Simulation summary

crystal	space group	case	experiment	functional	remark	result
ordered As$_{2}$Se$_{0.5}$S$_{0.5}$	Pc, No. 7	-	-	r2SCAN+D3(BJ)	doubtful	density of states within about 0.4 eV of the Fermi energy 0.296 states/eV per atom
quartz-type germania	-	-	bulk modulus 39.1 GPa (α-quartz)	GGA-PBE	-	incompressibility 40 GPa
MgZnO2	R-3m	-4.5% biaxial strain in the (0001) plane	-	rev-vdW-DF2	-	average volume per atom 9 Å³/atom
ordered ZnSe$_{0.75}$Te$_{0.25}$	Cm, No. 8	-	-	PBEsol+D3(BJ)	doubtful: it includes the strain energy of another functional's geometry	formation energy from the elements -0.5 eV per atom
Ag$_{3}$CuNi$_{2}$Sn$_{2}$	Pm, No. 6	-	-	PET-OMat-S (machine-learned potential)	-	incompressibility 101 GPa
ScTeCl	-	sheet, -1% uniaxial strain along a shortest lattice vector	-	PET-OMAD-S (machine-learned potential)	-	strain energy 0.205 meV/atom; in-plane uniaxial stress (+ tensile, − compressive) -0.141 N/m
BaSrTi2O6	Amm2	-4.5% uniaxial strain along [001], other dimensions held	Ba0.5Sr0.5TiO3 (alloy, Pm-3m): electronic permittivity 5.48 (298 K, square of refractive index, film deposited at 50% OMR, refractive index squared), refractive index 2.37 (film, at 600 nm, 298 K)	GGA-PBEsol	-	frequency of the lowest Γ-point optical mode (negative values denote imaginary frequencies) -113.5 1/cm; mean clamped-ion dielectric constant 6.564; polarization-averaged long-wavelength refractive index 2.562
ClCs$_{2}$K$_{2}$N	Pm, No. 6	-	-	GGA-PBEsol	-	calculated band gap E$_{g}$ 0.0 eV
LaYO3	P3m1	+0.75% uniaxial strain along [0001]	-	GGA-PBEsol	-	mean strain normal to the load axis -0.180 %
IrMn	C2/m, No. 12	+1.5% (001) biaxial strain	-	vdW-DF-cx	-	magnetization M 0.0 μB per atom
BaCdSbF	P4/nmm	-	-	r²SCAN	-	directional harmonic mean hole mass ⟨1/m$_{h}$*⟩⁻¹ 0.354 m_e
B$_{2}$Fe$_{5}$Sn	I4/mcm, No. 140	-	-	PET-OMat-S (machine-learned potential)	without LO-TO splitting	maximum zone-center phonon frequency (no LO-TO splitting) 642 1/cm
Bi$_{4}$GeTe$_{7}$	P$\bar{3}$m1, No. 164	under uniaxial strain of +3.6% in the [11$\bar{2}$0] direction	unstrained Bi4GeTe7 (layered, alternating Bi2Te3 quintuple and GeBi2Te4 septuple layers, PbBi4Te7 type, P-3m1): band gap 0.17 eV (single crystal, 23 K, ARPES)	HSE06@PBE	doubtful: the step to a band edge, which was taken from another method's bands, may not hold here	calculated minimum vertical band gap 0.472 eV
ordered CsAgSi$_{0.5}$Ge$_{0.5}$O$_{3}$	C2, No. 5	-	-	r²SCAN	-	directional harmonic mean hole mass ⟨1/m$_{h}$*⟩⁻¹ 1.225 m_e
CaCdPtSn	Amm2, No. 38	-	-	MACE-MPA-0 (machine-learned potential)	without LO-TO splitting	maximum zone-center phonon frequency (no LO-TO splitting) 178 1/cm
MoSe$_{4}$Ta	Pm, No. 6	lattice parameters set to TaMoS$_{4}$ values	-	rev-vdW-DF2	-	density of states within about 0.2 eV of the Fermi energy 0.540 states/eV per atom
I-AuBr	I41/amd	-	-	PBEsol0	-	calculated minimum vertical band gap 2.535 eV
Mn$_{9}$O$_{15}$Zr	Cm, No. 8	-	-	PBE+U	-	formation energy from the elements -2.0 eV per atom
Al$_{2}$CoRu	P4/mmm, No. 123	-	-	MACE-MPA-0 (machine-learned potential)	-	average volume per atom 13 Å³/atom
NaLaSn2O6	Imm2	-	-	SevenNet-0 (machine-learned potential)	-	average volume per atom 13 Å³/atom
Hf$_{2}$NbO$_{8}$Ti	P$\bar{4}$m2, No. 115	-	-	GGA-PBE	doubtful	density of states within about 0.4 eV of the Fermi energy 0.307 states/eV per atom; DOS spin polarization near E$_{F}$ 36.03 %; largest local spin magnetic moment μ$_{spin}$ 0.394 μB
ordered Cs$_{0.5}$Rb$_{0.5}$BiF$_{4}$	P2/m, No. 10	+1% biaxial strain in (010), no Poisson relaxation	-	CHGNet 0.3.0 (machine-learned potential)	-	strain energy 1.085 meV/atom; average in-plane stress (σ$_{xx}$ + σ$_{yy}$)/2 (tensile > 0) 0.872 GPa
O$_{6}$Si$_{2}$Sn	C222, No. 21	P = 2 GPa	-	LDA	doubtful	directional harmonic mean hole mass ⟨1/m$_{h}$*⟩⁻¹ 1.775 m_e
AuGaSSe	-	nanosheet	-	HSEsol	doubtful: this k-mesh is coarse for a metal	E$_{vac}$ − E$_{F}$ 4.8 eV